Compound; Space group; System; Functional; Remark; CBM effective mass [mₑ]; lab value
BiO6SbZn2; R-3; -; PBEsol; -; 0.33; -
AsF4Rb; C2; -; PBEsol; -; 1.71; -
NaSr2Pb2B3N6; Fmmm; -; AM05; -; 0.50; -
TeZn; -; +3.38% shear deformation between [110] and [001]; PBEsol+D3(BJ); -; 0.09; unstrained TeZn (F-43m): electron mass = 0.13 m_e
ZrP2O6Cl2; P-3m1; -; r²SCAN+D3(BJ); doubtful; 1.33; -
Br2Sn; Pnma; uniaxial strain ε = -3% along [001]; MS1; -; 0.56; -
LiTiRhSn; F-43m; on the lattice of LiZrRhSn; HSE06; -; 4.85; -
F6KSb; Fm-3m; -; WC; -; 1.19; -
BeHgMgS3; P3m1; -; LDA; -; 0.19; -
Ag3AlGa2S6; P31c; uniaxial strain ε = +0.8% along [11-20]; PBEsol; doubtful; 0.34; -
keatite (SiO2); P43212; +3.6% shear strain between [001] and [110]; SOGGA11; -; 0.57; SiO2 (amorphous): electron mass = 0.5 m_e (film, tunnelling effective mass, thermally grown thin oxide, Fowler-Nordheim tunnelling)
Cd2HgTe5Zn2; I-4m2; -; PBEsol; -; 0.04; -